Computed values

crystal  space group  system  experiment  functional  remark  result
Al1 Ta1  No. 11  -  -  r2SCAN meta-GGA  -  ρ 10.42 g/cm3; average nearest-neighbor distance 2.698 Å; cell parameter a 2.889 Å; lattice parameter b 4.489 Å; length of lattice vector c 5.161 Å; angle between the a and c axes of the conventional cell 98.11 deg
MgAl2SeS2Te  P1  -  -  DFT (PBEsol)  -  ΔE_f -0.95 eV per atom
Al4 As1 Bi1 Sb2  No. 160  -  -  DFT-LDA  -  V/N 27.4 Å^3/atom
Al3 In2 Pd1 Y3  No. 189  -  -  SevenNet-l3i5 (machine-learned potential)  without LO-TO splitting  maximum zone-center phonon frequency (no LO-TO splitting) 277 cm-1
C1 N2 Nb1 W2  No. 44  -  -  DFT-LDA  doubtful: it includes the strain energy of another functional's geometry  ΔE_f -0.65 eV per atom
Pd7 Tl1  No. 139  -  -  GFN1-xTB (tight binding)  -  bulk elastic modulus 118 GPa
N1 Ru1 Ta1  No. 129  -  -  optPBE-vdW  -  average DOS within approximately ±0.2 eV of the Fermi level 0.733 states/eV per atom
Hg3 S2 Se1  No. 71  -  -  MACE-MPA-0 (machine-learned potential)  -  modulus of rigidity (Hill average) 18.79 GPa; Young's modulus (Voigt–Reuss–Hill average) 51.16 GPa; ν (Hill average) 0.361; longitudinal wave velocity of the polycrystalline aggregate 3.095 km/s; transverse sound velocity v_t of the polycrystalline aggregate 1.442 km/s; Debye temperature from elastic wave velocities 170.4 K
Ba3Sr3As4P2  P-62m  -  -  TASK  -  computed band gap 1.22 eV
Cl1 Cs1 I1 K1  No. 160  -  -  DFT (PBEsol)  -  ⟨ε_∞⟩ 2.753; long-wavelength index of refraction (isotropic average) 1.659; birefringence (n_e − n_o) 0.000
ordered In0.5Al0.5Bi  No. 160  -  -  DFT (PBEsol)  -  wavenumber of the lowest-lying optical phonon at the Brillouin zone centre (negative if imaginary) 20.40 cm-1
germanium phosphide  No. 166  -  GeP (C2/m): volume = 20.75 Å³/atom (90 K, diffraction)  r2SCAN+D3(BJ)  -  V/N 21.6 Å^3/atom
Ni5 Ta1  No. 189  -  -  DFT (PBEsol)  -  V/N 11.4 Å^3/atom
Ca2 Mn1 O3  No. 71  -  -  rigid-ion Morse (force field)  -  V/N 12.8 Å^3/atom
Ni1 Rh1  No. 123  -  -  DFT (PBEsol)  -  ρ 11.18 g/cm3; average nearest-neighbor distance 2.549 Å; cell parameter a 2.615 Å; length of lattice vector c 3.510 Å; average distance from the Rh site to its 12 nearest neighbors 2.571 Å
Pt2 Te1  No. 194  +3% uniaxial strain along [1-100]  -  DFT (PBEsol)  -  wavenumber of the lowest-lying optical phonon at the Brillouin zone centre (negative if imaginary) 53.92 cm-1
Cu8Ag  I4/mmm  -  -  EAM (force field)  -  bulk elastic modulus 115 GPa
ordered BeSe0.75S0.25  No. 38  -  -  DFT (PBEsol)  -  V/N 16.9 Å^3/atom
Ba3 Cd1 Sb4 Zn1  No. 8  -  -  r2SCAN+D4+SOC  -  computed band gap 0.00 eV
N1 Sc2  No. 186  +3.6% biaxial strain in the (11-20) plane  -  HSE06 hybrid DFT  -  V/N 16.9 Å^3/atom
Ba1 I1 Lu1 O6  No. 149  +3% biaxial strain in the (0001) plane, other dimensions held  -  PBEsol+D3(BJ)  -  E(ε) − E(0) 22.12 meV per atom; mean in-plane stress σ_∥ (positive = tensile) 7.109 GPa
Hg5 S1 Se3 Te1  No. 44  -  -  Stillinger-Weber (force field)  -  V/N 28.5 Å^3/atom
ordered Ge0.4Sn0.6  No. 160  +4.5% biaxial strain in the (0001) plane  -  HSE06 hybrid DFT  -  E(ε) − E(0) 40.14 meV per atom; mean in-plane stress σ_∥ (positive = tensile) 4.254 GPa
Ba1 Br3 H3 O3 Sr2  No. 146  -  -  r2SCAN+D4  -  V/N 20.2 Å^3/atom